Calculated properties

At the r2SCAN meta-GGA level, Dy2NiSn6 in Cmmm (remark: 4f moments left out) shows a net magnetic moment of 0.0 μB per atom.
At the the study of a defect (r2SCAN, along one configuration coordinate) level, Se replacing Br in Sr3SbBr3 in Pm-3m shows a room-temperature width of the acceptor's emission band of 0.28 eV.
According to r2SCAN meta-GGA, CeHf2N4 in Cmcm has a density of 10.19 g/cm³, an energy above competing phases of 5 meV/atom, a cohesive energy of 6.95 eV/atom and a states at Fermi level of 0.01 per eV per atom.
At the r2SCAN meta-GGA level, an isolated O impurity in ZrTa2C3 in Immm shows a heat of solution of O on C's site of -3.48 eV, a heat of solution of O on C's site at saturation of 1.21 eV and a change of volume by one atom of O on C's site of 0.8 Å³.
According to r2SCAN meta-GGA, ScInS3 in Pnma has a bulk modulus of 30 GPa.
At the r2SCAN meta-GGA level, a (210)-oriented surface of K2TaWO6 in Fm-3m shows a work function of 3.0 eV.
At the r2SCAN+D4 level, ScTe2 in P-3m1 shows an energy above competing phases of 163 meV/atom.
According to r2SCAN+rVV10, alacranite (As8S9) has a volume of 25 Å³ per atom. Measurements on it find a volume of 24.85 Å³/atom (diffraction).
According to r2SCAN+U, a neutral Ni-site vacancy in NiFe2(PO4)2 in P2_1/c has a change of the net moment by a vacancy of -2 μB.
According to r2SCAN+rVV10, a (10-10)-oriented surface of Cs8Li5Cu3Te8 in P-6m2 (remark: from the mean of two faces 0.3 eV apart) has a semilocal electron affinity of 1.15 eV and a semilocal ionisation energy of 2.65 eV.
At the r2SCAN+D4 level, a (0001)-oriented surface of P2Te3O14 in R-3m shows an ionization potential of 9.9 eV.
At the r2SCAN, against HSE06's band edges level, Zr replacing Ta in Ta2O5 in I-4 shows a defect's donor level, below the conduction-band bottom of 3.34 eV, a defect's acceptor level, above the valence-band top of 1.02 eV and a defect's deepest level, from the nearer band edge of 1.02 eV.